Crystal & Space group & System & Theory & Remark & Largest spin moment on one atom [μB] & lab value \\
\hline
Eu2CrC2 & Pnma & - & PBE+U & - & 6.730 & - \\
trigonal CaMn₂Sb₂ (calcium manganese antimonide) & P-3m1 & - & DFT-PBEsol & - & 3.664 & ordered moment 2.8 μB (trigonal CaAl2Si2-type, for Mn, neutron diffraction) \\
tetragonal Cs₃MnBr₅ (cesium manganese bromide) & I4/mcm & - & DFT (LDA) & - & 4.641 & - \\
tetragonal Na₂Mn₂PAs & P4mm & - & MS2 & - & 3.742 & - \\
tetragonal Co₂NiPtGe₂Si₂ & P4mm & - & DFT-PBE & - & 0.000 & - \\
cubic Ni₂₀Ga₃B₆ (nickel gallium boride) & Fm-3m & - & DFT-PBE & - & 0.000 & - \\
monoclinic Ag₈Cu₃Cr₂O₁₀ (silver copper chromium oxide) & Cm & - & PBE+U & - & 3.440 & - \\
cubic KMoIn₂F₆ (potassium molybdenum indium fluoride) & Fm-3m & - & rev-vdW-DF2 & - & 2.570 & - \\
tetragonal Pb₃SnRu₂O₉ (lead tin ruthenium oxide) & P4/mmm & +0.5% biaxial strain in the (110) plane & DFT-PBE & - & 1.260 & - \\
tetragonal Ba₂ZrMnO₆ (barium zirconium manganese oxide) & P4/mmm & - & r2SCAN+rVV10 & not the ground state & 2.516 & - \\
tetragonal CrN (chromium nitride) & I4/mmm & - & DFT-PBE & - & 2.044 & CrN (phase not stated): ordered moment 2.36 μB (for Cr, 4.2 K, low-temperature distorted phase, neutron diffraction) \\
cubic Y₆Fe₄Pd₁₃ intermetallic & Im-3m & - & DFT-PBE & - & 3.020 & - \\
rhombohedral MnZrO₃ (manganese zirconium oxide) & R3c & - & DFT-r2SCAN & - & 4.138 & - \\
rhombohedral ReNa₂Cl₆ (rhenium sodium chloride) & R-3 & on the lattice of ReAg2Cl6 & rVV10 & - & 1.776 & - \\
Lu2Mn2BiO7 & Cmc21 & - & DFT-r2SCAN & - & 4.130 & - \\
orthorhombic HfWTiO₆ (hafnium tungsten titanium oxide) & Imm2 & - & PBE+U & doubtful: the run may have ended in a false, metastable or unconverged electronic or spin state & 0.439 & - \\
grattarolaite (Fe3PO7) & R3m & -1.2% biaxial strain in the (0001) plane & LDA+U & not the ground state & 4.298 & unstrained Fe3PO7 (rhombohedral, non-centrosymmetric, R3m): ordered moment 4.3 μB (powder, for Fe) \\
Cr2OSCl2 & Pmm2 & on the lattice of Cr2OSBr2 & DFT (LDA) & - & 3.231 & - \\
orthorhombic CsPtNiF₅ (cesium platinum nickel fluoride) & Imma & - & DFT-r2SCAN & - & 1.740 & - \\
Ag3AuV2O6 & Pc & - & PBE+U & - & 1.090 & - \\
orthorhombic MgCo₂O₃ (magnesium cobalt oxide) & Immm & - & PBE+U & - & 2.640 & - \\
orthorhombic MnSnO₄ (manganese tin oxide) & Cmmm & - & LDA+U & - & 2.949 & - \\
CoMoO3F2 & Cmcm & - & DFT-r2SCAN & - & 2.760 & - \\
tetragonal LiFePO₄ & I-4 & - & LDA+U & - & 3.542 & LiFePO4 (olivine, orthorhombic, Pnma): ordered moment 4.09 μB (for Fe, quoted from earlier work) \\